DFT results

| crystal | space group | system | experiment | functional | remark | result |
|---|---|---|---|---|---|---|
| TiCs2PCl | P-6m2, #187 | Se_P center, 1 out of 7 | - | DFT (r2SCAN) | - | lattice constant a 4.330 Å; c 11.62 Å; doped-site bond distance d_avg, averaged over the 3 nearest neighbours 2.632 Å; relative change in volume per atom 1.321 % |
| CuO | - | (101) film, about 8 Å thick, with Se for the outermost O | - | DFT (LDA) | - | net magnetization 0.00 Bohr magnetons per atom |
| AlBN2 | Pmc21, #26 | - | - | DFT (PBEsol) | - | calculated E_gap 3.93 eV |
| ZnMg3N | R-3m, #166 | C_i^{0} center, 40-atom supercell | - | DFT (PBE) | - | largest host-atom relaxation distance 0.117 Å |
| titanium dioxide-II | - | Li_i^{0} center, 24-atom supercell, Ti-rich conditions | - | PW91 | doubtful: it includes the strain energy of another functional's geometry | defect formation enthalpy ΔHf -0.74 eV |
| ordered Sn0.25Ge0.25Si0.5O2 | P-1, #2 | - | - | DFT (LDA) | - | average electron effective mass 0.33 m_e |
| ordered LuAl0.5Ga0.5O3 | R3, #146 | - | - | DFT (r2SCAN) | - | heat of formation -3.23 eV per atom |
| ordered Na0.5Li0.5Ta0.5Nb0.5S3 | R3, #146 | - | - | DFT (PBE) | - | volume 20.8 Å³ per atom |
| ordered Mg0.5Cd0.5Te | P-4m2, #115 | Bi_Mg center, 1 out of 8 | - | DFT (PBEsol) | - | calculated max. energy gap near EF 1.253 eV; calculated E_gap (HOMO-LUMO) 0.000 eV |
| CaCdSn2O6 | R3 | - | - | DFT (PBE) | - | average electron effective mass 0.25 m_e |
| ordered W0.5Mo0.5Si2 | - | (100)-oriented film, ~8 Å thick ({001} of the parent tetragonal lattice), outermost Si replaced by As | - | DFT (PBE) | - | mean NN distance 2.629 Å; distance between the outermost atomic planes 6.849 Å; nearest-neighbor distance between a substituted site and the rest of the film 2.698 Å |
| Sn2PbO4 | P42/mbc | - | - | DFT (PBEsol) | - | density 6.808 g/cc; mean NN distance 2.162 Å; lattice constant a 8.727 Å; c 6.515 Å; mean interatomic distance between lead and its 3 nearest neighbouring atoms 2.180 Å; mean interatomic distance between tin and its 3 nearest neighbouring atoms 2.171 Å |
| lithium bismuthate (LiBiO3) | R-3c, #167 | (11-20) surface plane, t_film = 5.5 Å | - | DFT (r2SCAN) | - | electron affinity χ 6.64 eV |
| IrNa4O4 | I4/m, #87 | - | - | MACE-MPA-0+D3(BJ) (machine-learned potential) | - | volume 13.2 Å³ per atom |
| delafossite PdCoO2 | R-3m | (11-20) surface, 7.0 Å film | bulk PdCoO2 (delafossite, R-3m): band gap 0 eV (metallic, no gap) | DFT (PBE) | - | calculated E_gap 0.00 eV |
| MgCu2-type SrAl2 | Fd-3m | Ba substituting for Sr, 6.25% Ba | - | PBE+D3 | - | DOS within ~0.4 eV of EF 0.492 states/eV per atom |
| Sn2S3Se | Cm | sheet, 3 layers | - | rev-vdW-DF2 | doubtful | average electron effective mass 0.40 m_e |
| ordered Hf0.5Zr0.5W2 | F-43m, #216 | V_W^{0} center, 24-atom supercell, elemental reference states | - | DFT (r2SCAN) | doubtful: it includes the strain energy of another functional's geometry | defect formation enthalpy ΔHf 4.63 eV |
| (11-20)-oriented RhTi surface | P-6m2, #187 | t_film = 7.1 Å | - | DFT (PBEsol) | - | surface energy σ 1.99 J m-2 |
| Sn2KRbO3 | R-3m, #166 | V_O^{0} center, +1% biaxial strain in the (0001) plane of the ordered structure, 28-atom supercell | - | DFT (PBEsol) | - | average outward displacement of the defect's nearest neighbors -0.212 Å; largest host-atom relaxation distance 0.213 Å |
| magnesium telluride (MgTe) | - | (001)-oriented film, approx. thickness 12 Å, Se instead of the outermost Te | - | r2SCAN+SOC | - | electron affinity χ 3.43 eV |
| CsGaS2-mC16 | C2/c | (001) surface, 16.6 Å film | - | PBEsol+D3 | - | calculated E_gap 2.76 eV |
| MoTaS2Se2 | P-6m2, #187 | Bi_Ta center, 1 out of 4 | - | optB88-vdW | - | energy of substitution 5.21 eV |
| C15 V2Hf | - | W_V center, 1 out of 16 | - | DFT (PBE) | doubtful | DOS within ~0.4 eV of EF 1.755 states/eV per atom |